| formula | symmetry | theory | remark | calculated bandgap energy [eV] | measured |
|---|---|---|---|---|---|
| rhombohedral antimony tritelluride | - | r2SCAN meta-GGA | - | 0.50 | band gap 0.2 eV (layered quintuple-layer structure, scanning tunneling spectroscopy) |
| TiMo | Pm3̄m, no. 221 | r2SCAN meta-GGA | - | 0.00 | - |
| tetragonal sodium metaniobate | P4/mbm, no. 127 | an optimally tuned hybrid with spin-orbit coupling | - | 3.29 | NaNbO3 (Pbcm): band gap 3.48 eV |
| Lu₂MoO₆ | C2/c, no. 15 | HSE06 hybrid DFT | - | 3.19 | - |
| CdGa₂O₄ (cadmium gallium oxide) | Pnma, no. 62 | HSE06 hybrid DFT | - | 3.16 | CdGa2O4 (Fd-3m): band gap 3.5 eV (powder, diffuse reflectance) |
| ZnC₄H₂O₄·2H₂O | P2₁/c, no. 14 | DD-RSH-CAM with spin-orbit coupling | - | 5.88 | - |
| Nb2GaC MAX phase | P63/mmc | r2SCAN meta-GGA | - | 0.00 | - |
| xenotime-type scandium orthoarsenate | - | DD-RSH-CAM with spin-orbit coupling | - | 7.68 | - |
| Hf₄CN₃ | R3̄m, no. 166 | r2SCAN meta-GGA | - | 0.00 | - |
| SrCd2Ga2 | I4/mmm | r2SCAN meta-GGA | - | 0.00 | - |
| CaMg₅Bi₄ | P3̄m1, no. 164 | HSE06 hybrid DFT | without spin-orbit coupling | 0.52 | - |
| Mg2TeSe | R3m | HSE06 hybrid DFT | - | 2.63 | - |